Simulation summary

crystal, space group, experimental value, theory, result
LuAgOSe, P4/nmm, -, hybrid DFT (HSE06), theoretical Eg^dir 1.90 eV
Ag2Nb4O11, "Cm, No. 8", "Ag2Nb4O11 (R3c): smallest direct gap = 3.3 eV (powder, UV-visible diffuse reflectance)", DFT (r2SCAN), theoretical Eg^dir 2.66 eV
Tl5CrCl8, "Cmmm, No. 65", -, r²SCAN+U+rVV10, theoretical Eg^dir 1.98 eV
delafossite CuAlO2, R-3m, -, DFT (r2SCAN), theoretical Eg^dir 2.86 eV
SrLu2BeO5, "I4/mcm, No. 140", -, DFT (r2SCAN), theoretical Eg^dir 5.07 eV
CaBe3O4, "C2, No. 5", -, DFT (r2SCAN), theoretical Eg^dir 3.96 eV
MgMnSi2N4, Pc, -, DFT (PBE), theoretical Eg^dir 1.90 eV
K2MgCrF6, "P4/mmm, No. 123", -, hybrid DFT (HSE06), theoretical Eg^dir 4.05 eV; crystal density 3.22 g cm⁻³
Zr2IBrCl2, Pm, -, hybrid DFT (HSE06), theoretical Eg^dir 1.20 eV
TlPbI3 (thallium lead iodide), "Cmcm, No. 63", "band gap = 2.17 eV (single crystal, UV-vis-IR absorption spectroscopy)", hybrid DFT (HSE06), theoretical Eg^dir 2.79 eV
Rb2LiCuO2, "I4/mmm, No. 139", -, hybrid DFT (HSE06), theoretical Eg^dir 2.95 eV
CrF3 (chromium trifluoride), "Cmcm, No. 63", -, r²SCAN+U, theoretical Eg^dir 3.34 eV
CsKCl2, Fm-3m, -, r²SCAN0, theoretical Eg^dir 7.54 eV; crystal density 3.18 g cm⁻³; signed distance to the hull of all other phases (positive above) 63 meV atom⁻¹
Zn2Si2BN5, "C2, No. 5", -, DFT (r2SCAN), theoretical Eg^dir 3.95 eV
Na4SiO4 (tetrasodium orthosilicate), "P-1, No. 2", -, DFT (r2SCAN), theoretical Eg^dir 4.06 eV
Pt3BrCl5, "P1, No. 1", -, hybrid DFT (HSE06), theoretical Eg^dir 2.56 eV